With DD-PBE0, we obtain for Cs2HgTe in Fm-3m a computed smallest direct gap of 2.815 eV. With PBEsol, we obtain for BaMoO₄ in No. 141 a computed smallest direct gap of 3.961 eV. In the lab, BaMoO4 (scheelite, I41/a) shows an optical gap of 4.47 eV (powder, ball-milled 30 min at 850 rpm, crystallite size 27 nm, UV-Vis absorption). With PBEsol+D3(BJ), we obtain for CaMgAsCl in R-3m (remark: doubtful: it relaxed to a cell whose proportions differ from the given one's by over 8%) a computed smallest direct gap of 2.630 eV. With r2SCAN, we obtain for AgAuI₂ in No. 194 (same cell size and shape as KAuI₂) a computed smallest direct gap of 1.792 eV. Calculations on Ca2MgS3 in Immm with GW (G0W0 from r2SCAN) yield a computed smallest direct gap of 5.203 eV. Calculations on arsenopyrite-type IrN₂ (+2.4% isotropic strain within the (010) plane) with LDA yield a computed smallest direct gap of 0.812 eV. Calculations on In₃Al₂AsSb₄ in No. 160 with HSE06 yield a computed smallest direct gap of 0.328 eV. Calculations on SiC in No. 187 (uniaxially strained by -0.5% along [112̄0]) with GFN1-xTB (tight binding) yield a computed smallest direct gap of 2.297 eV. In the lab, unstrained SiC (cubic, F-43m) shows a smallest direct gap of 6.0 eV (300 K). Calculations on 1T-HfSe₂ in No. 164 (+0.75% isotropic strain within the (0001) plane) with M08-SO yield a computed smallest direct gap of 4.476 eV. When unstrained HfSe2 (1T, P-3m1) is measured, the smallest direct gap is 2.02 eV (reflectivity). Calculations on Al₄Se₃S₃ in No. 8 (uniaxially strained by +0.5% along [001]) with evGW0@PBEsol yield a computed smallest direct gap of 2.686 eV. With HSE06, we obtain for Hg2Mg3S4Se in R3m a computed smallest direct gap of 1.078 eV. With HSE06, we obtain for TlHF₂ in No. 166 a computed smallest direct gap of 5.613 eV. With HISS, we obtain for monoclinic Sc₂O₃ (uniaxially strained by -0.75% along [001]) a computed smallest direct gap of 6.395 eV. When unstrained Sc2O3 (Ia-3) is measured, the band gap is 5.9 eV (single crystal). Calculations on PdO₂ in No. 186 with M06-SX yield a computed smallest direct gap of 3.429 eV. With MN12-SX, we obtain for ZrNBr in Pmmn a computed smallest direct gap of 3.190 eV. With TASK, we obtain for Ca₂ZrTiN₄ in No. 99 a computed smallest direct gap of 1.780 eV. With B1WC, we obtain for HfO₂ in No. 137 (+1.5% isotropic strain within the (110) plane) a computed smallest direct gap of 6.142 eV. In the lab, unstrained HfO2 (phase not stated) shows a smallest direct gap of 5.9 eV. Calculations on LiInSSe in No. 24 (+3% uniaxial deformation along [100], cell otherwise fixed) with HSE06 yield a computed smallest direct gap of 2.836 eV. With PBE0, we obtain for B₂NP in No. 160 (+1.5% isotropic strain within the (101̄0) plane) a computed smallest direct gap of 2.801 eV. With r2SCAN+D3(BJ), we obtain for RbBa₂TaO₅ in No. 71 (-1.6% isotropic strain within the (010) plane) a computed smallest direct gap of 3.983 eV. Calculations on MgZrTeO6 in P312 with r2SCAN yield a computed smallest direct gap of 3.092 eV. Calculations on CaZnHg4Se4Te2 in Cm (at 4 GPa) with PBE0 yield a computed smallest direct gap of 1.849 eV. Calculations on Zn₂Cd₄SeTe₅ in No. 156 (+3% isotropic strain within the (0001) plane) with HSE06 yield a computed smallest direct gap of 1.300 eV, an energy relative to the unstrained cell of 13.83 meV/atom and a mean in-plane stress, positive in tension of 2.220 GPa. Calculations on GaAl₇As₈ in No. 156 with r2SCAN0 yield a computed smallest direct gap of 2.993 eV. With HSE06, we obtain for Hf2TiSiC4 in P3m1 a computed smallest direct gap of 1.878 eV. Calculations on CsTlCu₂Br₃Cl in No. 1 (-2.4% isotropic strain within the (001) plane) with DD-RSH-CAM+SOC yield a computed smallest direct gap of 4.877 eV. With r2SCAN+D3(BJ), we obtain for In2Al4Sb3As3 in P3m1 (remark: doubtful: the gap is so narrow that the bands may be crossed or inverted) a computed smallest direct gap of 0.140 eV. With HISS, we obtain for InGaAl2Sb4 in I-4 a computed smallest direct gap of 1.675 eV and a hole mass (harmonic mean over directions) of 0.163 m_e. Calculations on Ag₃CuS₂ in No. 166 with LC-ωPBE yield a computed smallest direct gap of 7.181 eV. Experimentally, Ag3CuS2 (room-temperature tetragonal, I41/amd) has a band gap of 1.05 eV (powder, 300 K, diffuse reflectance). With HSE06, we obtain for Tl₃TaS₄ in No. 217 a computed smallest direct gap of 3.424 eV. Experiment gives Tl3TaS4 (I-43m) a band gap of 2.6 eV. Calculations on Mg₃HgS₄ in No. 215 with DD-r2SCANH yield a computed smallest direct gap of 3.553 eV. With LDA, we obtain for Rb₂TeF₄Br₂ in No. 139 a computed smallest direct gap of 2.084 eV.